Computed values

PbCd3Se2S2 (Cm) / r²SCAN / mean bond length at the S site for 3-fold coordination 2.579 Å / mean bond length at the Se site for 3-fold coordination 2.678 Å
ScPtZn (P-62m) / LDA / volume 16 Å³ per atom
Zr2Ni2Au(100) slab (P4/mbm), film thickness 10.4 Å / EAM (force field) / E_surf 1.7 J/m²
Rb2BaO2 (C2/m), F-on-O substitution (F(O)), 1 of 14 replaced / r²SCAN / calculated energy gap between occupied and unoccupied states 0.000 eV
GdPdIn (P-62m) / BEEF-vdW / mean density of states in a window of roughly ±0.2 eV centred on EF 0.749 states/eV per atom / spin polarization near EF -9.49 % / max. atomic spin moment ms 6.783 Bohr magnetons
titanite-type CaGe2O5 (C2/c), Re-on-Ca substitution (Re(Ca)), 25% Re-doped / PBEsol (remark: doubtful: the moment doesn't fit the electron count, so bands are partly filled on this k-mesh) / calculated largest gap near EF 1.474 eV / calculated energy gap between occupied and unoccupied states 0.000 eV
α-silicon nitride, Ag-on-Si substitution (Ag(Si)) (site 1 of 2), 1 of 24 replaced / r²SCAN / cell spin magnetic moment 1 Bohr magnetons / max. atomic spin moment ms 0.266 Bohr magnetons
MgTiPt6 (P4/mmm), Nb-on-Ti substitution (Nb(Ti)), 1 of 4 replaced / SOGGA / mean density of states in a window of roughly ±0.4 eV centred on EF 0.533 states/eV per atom
ZnHfN2 (P3m1), Ge-on-N substitution (Ge(N)) (6-fold site), 1 of 18 replaced / r²SCAN / cell spin magnetic moment 1 Bohr magnetons / max. atomic spin moment ms 0.253 Bohr magnetons
LuScCl4Br2 (C2) / optB88-vdW / hole effective mass mh* harmonically averaged over directions 1.020 m₀ / ScCl2Br–LuCl2Br mixing energy (C2/m endmembers as reference) 0.030 meV/atom
Mo6CoPt (P4/mmm), neutral interstitial C (C(i)), 32 atoms per supercell / r²SCAN / largest host-atom relaxation distance 0.149 Å
B19 VPt(001) slab (Pmma), film thickness 19.0 Å / HSE06 / calculated bandgap energy 0.0 eV
SrAuZnSi2 (I-4m2) / rev-vdW-DF2 / calculated bandgap energy 0.0 eV
AgCu5Zn4(101) slab (P4/mmm), film thickness 5.7 Å / PBEsol / work function Φ 4.3 eV
chalcopyrite CdSiAs2 (I-42d), Bi substituting for Cd, 25% Bi / r²SCAN / a-axis lattice constant 6.147 Å / lattice parameter c 10.53 Å / doped-site bond distance d_avg, averaged over the 4 nearest neighbours 2.845 Å / volume change per atom 3.727 %
La4PoTe3 (Pm-3m), neutral La monovacancy (V(La)) (next to 6 Te), 32 atoms per supercell / r²SCAN / average displacement of first-nearest-neighbor atoms away from the defect site -0.035 Å / largest host-atom relaxation distance 0.035 Å
Sn2Si5 (P1), P-on-Si substitution (P(Si)) (site 7 of 10), 1 of 20 replaced / r²SCAN / mean density of states in a window of roughly ±0.4 eV centred on EF 0.184 states/eV per atom
PtNiCu3 (Imm2), (010) surface, 5.3 Å film / r²SCAN / work function Φ 4.9 eV
K2NaLiAg4I8 (P222) / PBEsol / hole effective mass mh* harmonically averaged over directions 0.509 m₀ / median optical transition energy 5.748 eV
IrRh2CoAl4(10-10) slab (R-3m), film thickness 4.8 Å / PBEsol (remark: doubtful: this method may have relaxed the cell to another structure than the given one) / E_surf 2.5 J/m²
LiVO2 (I41/amd), neutral Li monovacancy (v(Li)), pure-element reservoirs, 32-atom supercell / PBEsol / formation enthalpy 1.9 eV
MgZnSn2As4 (I-4) / MS2 / calculated largest gap near EF 0.532 eV / calculated energy gap between occupied and unoccupied states 0.532 eV
YSiGeTaO8 (I-4m2) / PBEsol / crystallographic density Dx 6.031 g/cc / nearest-neighbor distance averaged over all atoms 1.774 Å / a-axis lattice constant 6.718 Å / lattice parameter c 6.083 Å / mean bond length at the Si site for 4-fold coordination 1.653 Å / mean bond length at the Ge site for 4-fold coordination 1.743 Å
rutile hafnium oxide / r²SCAN+D3(BJ) / volume 12 Å³ per atom; vs experimental value: HfO2 (P21/c): volume = 11.53 Å³/atom (diffraction)
Ta2Ni5 (C2/c), neutral Ta interstitial, 28-atom cell, Ni-rich / PBEsol / formation enthalpy 6.0 eV
ordered W0.625Mo0.375 (P4/mmm) / HSE06 (remark: doubtful) / mean density of states in a window of roughly ±0.2 eV centred on EF 0.387 states/eV per atom
CaNb2Ir2 (I4/mmm), Ta-on-Nb substitution (Ta(Nb)), 1 of 10 replaced / vdW-DF2 / mean density of states in a window of roughly ±0.4 eV centred on EF 0.602 states/eV per atom
MgNi9Ge2 (P4/mmm) / r²SCAN / mean density of states in a window of roughly ±0.4 eV centred on EF 0.628 states/eV per atom / spin polarization near EF -42.11 % / max. atomic spin moment ms 0.499 Bohr magnetons
Co4As3PS4 (Cm) / r²SCAN / formation energy from the elements -0.5 eV/atom
Fe2CoNi2 (R-3m) / EAM (force field) / lowest ω_opt(Γ) (< 0 if imaginary) 69.04 1/cm
ScAgZrSe4 (Imma), Al-on-Sc substitution (Al(Sc)), 1 of 4 replaced / r²SCAN / substitution energy E_sub 2.9 eV
BaAg2GeS4 (I222), (010) surface, 10.3 Å film / HSE06 / calculated bandgap energy 2.3 eV; vs experimental value: BaAg2GeS4 (I-42m): optical gap = 2.02 eV (at room temperature, by diffuse reflectance, on a polycrystalline sample)